Computed values

We ran r²SCAN on calcio-olivine (Ca2O4Si) and found that its atomic volume is 13.7 Å3/atom. Experimentally, it has a volume of 13.81 Å³/atom (diffraction).
When the (001) surface of ordered Sn0.5Ge0.5 (C2/m, #12) is calculated with r²SCAN, the work function is 4.25 eV.
When BNiTa (Pnma, #62) is calculated with r²SCAN, the heat of formation is -0.67 eV per atom.
We ran G0W0@HSE06 with spin-orbit coupling on AuBaNSr (Cmcm, #63) and found that its E_inv (G0W0, negative for inverted bands) is 0.77 eV, its energy margin of the class assignment at the G0W0 level is 0.77 eV and its lasting inversion energy from one-shot GW is 0.77 eV.
We ran r²SCAN on GaN2Ti4 (Cmcm, #63) and found that its atomic volume is 12.3 Å3/atom.
We ran r²SCAN on the (110) surface of Au2Bi2CeEuO12SrY (P1, #1) and found that its surface energy per unit area is 0.62 J m-2.
When Ca3O5Ti (P-1, #2) is calculated with r²SCAN, the atomic volume is 13.0 Å3/atom.
When antifluorite Ca2Sn is calculated with r²SCAN, the B0 is 33 GPa.
When In3N5Y2 (Cmc21, #36) is calculated with r²SCAN, the atomic volume is 15.4 Å3/atom.
We ran r²SCAN on the (11-20) surface of GaGeMn4 (P-6m2, #187) and found that its surface energy per unit area is 1.27 J m-2.
When Sr3Cd2Pb2 (Immm) is calculated with r²SCAN, the atomic volume is 34.0 Å3/atom.
We ran r²SCAN on HfNa3O6Ru (R-3c, #167) and found that its atomic volume is 12.7 Å3/atom.
When O6Ta3Ti (R-3, #148) is calculated with r2SCAN+U+rVV10, the calculated Eg (direct) is 0.86 eV.
We ran r2SCAN+rVV10 on the (011) surface of Bi2Cd2LiNa3O (Immm, #71) (remark: perhaps lowered by a distortion) and found that its surface energy per unit area is 0.43 J m-2.
When CaZnSnN2 (R-3m) is calculated with r²SCAN (remark: the magnetic order is undecided), the magnetization M is 0.00 μB per atom.
We ran r²SCAN on N4SiTi2 (Pbam, #55) and found that its volumetric mass density is 4.76 g/cm3, its energy relative to competing phases is 216 meV per atom, its atomization energy per atom is 6.09 eV per atom and its D(EF) is 0.01 per eV per atom.
We ran r²SCAN on Co3Fe3Pt2 (Amm2, #38) and found that its volumetric mass density is 12.01 g/cm3, its energy relative to competing phases is 62 meV per atom, its atomization energy per atom is 5.14 eV per atom and its D(EF) is 0.44 per eV per atom.
When Mn3O5Y (P3m1, #156) is calculated with HSE, the calculated Eg (direct) is 1.77 eV.
When CuNiCoSnS4 (P4/nmm) is calculated with r2SCAN+rVV10, the maximum magnetic moment on an individual atom is 1.92 μB, the magnetization is 0.00 T, the absolute value of the spin polarization at EF is 0.00 % and the FM stabilisation energy against the most favourable competing order is -34 meV per magnetic atom.
When Zr3MoN6 (P21/m) is calculated with r²SCAN, the volumetric mass density is 5.96 g/cm3, the energy relative to competing phases is 70 meV per atom and the atomization energy per atom is 6.47 eV per atom.
When BaFO2 (Cmme, #67) is calculated with r²SCAN, the heat of formation is -2.32 eV per atom.
When TiTcO4 (I41md) (transition: Néel) is calculated with r2SCAN fit to orders, the T_N^MF (total-energy mapping) is 304 K, the Curie–Weiss temperature ΘCW from exchange parameters fitted to magnetic orderings is -606 K, the spin-wave bandwidth (total-energy mapping method) is 58 meV and the spin-wave velocity vsw from exchange constants fitted to different magnetic orders is 9.3 km/s.
When Cr2Cu2MnSr3W (Cmcm, #63) is calculated with r²SCAN, the volumetric mass density is 5.24 g/cm3, the energy relative to competing phases is 136 meV per atom, the atomization energy per atom is 3.39 eV per atom and the D(EF) is 0.47 per eV per atom.
We ran r²SCAN on O4RuSi (I41md, #109) and found that its atomic volume is 9.2 Å3/atom.
We ran r²SCAN on the (10-1) surface of K4O5Pb (P-1, #2) and found that its surface energy per unit area is 0.33 J m-2.
When Lu4TiN5 (I4/m) is calculated with r²SCAN, the atomic volume is 12.4 Å3/atom.
When PdCu2Sb2 (C2/m) is calculated with r2SCAN+rVV10, the volumetric mass density is 8.51 g/cm3 and the energy relative to competing phases is 34 meV per atom.
We ran r2SCAN+rVV10 on O7PTmW (P21, #4) and found that its volumetric mass density is 6.53 g/cm3 and its energy relative to competing phases is 72 meV per atom.
When AsMn2Te (P-6m2, #187) is calculated with r²SCAN, the volumetric mass density is 6.22 g/cm3, the energy relative to competing phases is 124 meV per atom, the atomization energy per atom is 3.30 eV per atom and the D(EF) is 0.41 per eV per atom.
When CrHfO7Ti (R-3m, #166) is calculated with r2SCAN+rVV10, the volumetric mass density is 4.59 g/cm3, the energy relative to competing phases is 99 meV per atom and the atomization energy per atom is 6.28 eV per atom.
When MoSbP (C2/m) is calculated with r2SCAN+rVV10, the atomic volume is 18.5 Å3/atom.
When Te3ZnZr (P63/mmc, #194) is calculated with r2SCAN+rVV10, the magnetization M is 0.00 μB per atom.